Computed values

formula; space group; case; method; remark; average volume per atom [A^3/atom]; experiment
nickel disilicide; Fm-3m; -; GFN1-xTB (tight binding); -; 15.0; volume 13.17 Å³/atom (diffraction)
cubic barium zirconate; Pm-3m; -; r2SCAN; -; 14.9; volume 14.73 Å³/atom (diffraction)
InScO3; P6_3/mmc; at a pressure of 3 GPa; PBEsol; -; 12.6; -
TiTaNbN3; Imm2; (010)-plane biaxial strain: +1.2%; r2SCAN; -; 10.5; -
In6AlP7; R3m; -; GFN1-xTB (tight binding); -; 25.8; -
WGeO4; P2/c; -; PBE; -; 14.5; -
GeSe; P63mc; -; PET-OMAD-S (machine-learned potential); -; 26.8; GeSe (Pnma): volume 22.57 Å³/atom (diffraction)
Co4GaGe3; R3; -; MACE-MPA-0 (machine-learned potential); -; 12.4; -
WMoS6; P4/mmm; -; PBEsol; -; 24.9; -
K4CdP2; R-3m; +2% uniaxial deformation along [0001]; LDA; -; 33.6; -
Sn3SSe2; P-3m1; -; MACE-MPA-0 (machine-learned potential); -; 26.8; -
TiRuO3; R3c; at a pressure of 7.5 GPa; PET-MAD-S 1.6 (machine-learned potential); doubtful: it relaxed to a cell whose proportions differ from the given one's by over 8%; 10.0; -
HfZr; P-6m2; -; rSCAN; -; 22.9; -
Ru2CoCuAl2; P4/mmm; -; SevenNet-0 (machine-learned potential); -; 13.0; -
RuNi3Si8; P4/mmm; -; GFN1-xTB (tight binding); -; 15.2; -
cubic perovskite rubidium lead bromide; -; -; LDA; -; 38.0; -
stephanite (Ag5SbS4); -; (010)-plane biaxial strain: +2%; PET-OMAD-S (machine-learned potential); -; 20.3; unstrained Ag5SbS4 (Cmc21): volume 20.87 Å³/atom (diffraction)
TaNbTi2Al12; Pmmm; -; r2SCAN; -; 15.7; -
InAl3P2As2; Pm; (001)-plane biaxial strain: +1.6%; SevenNet-0 (machine-learned potential); -; 23.8; -
NaYAsBr; P4/mmm; (001)-plane biaxial strain: -3%; r2SCAN; -; 24.0; -
GaAlAs2; Cm; -; AM05; -; 22.9; -
GeSi5N8; Pm; (010)-plane biaxial strain: +2.4%; PET-OMat-S+D3(BJ) (machine-learned potential); -; 11.2; -
Au2CuSn; P3m1; at 8 GPa; PBEsol; -; 16.7; -
Ba2TiSnO6; Pmm2; -; PBE; -; 14.1; -
Hf4ZrTa5Si6; P3; -; PBEsol; -; 17.0; -
Si2C; P-3m1; -; GFN1-xTB (tight binding); -; 16.0; -
Mg7S6Se; Imm2; -; PBEsol; -; 23.0; -
Li2NbSe2; P-4m2; +0.8% biaxial strain in the (001) plane; BLYP; -; 22.2; -
SnGe7Si4; P3m1; -; PBEsol; -; 22.8; -
K2SnGeCl6; P4/mmm; at 4 GPa; PBEsol; -; 27.0; -
GaAl2N3; P3m1; -; PET-MAD-S 1.6+D3(BJ) (machine-learned potential); -; 10.6; -
YSc3GaN5; I4mm; -; MACE-MPA-0 (machine-learned potential); -; 12.0; -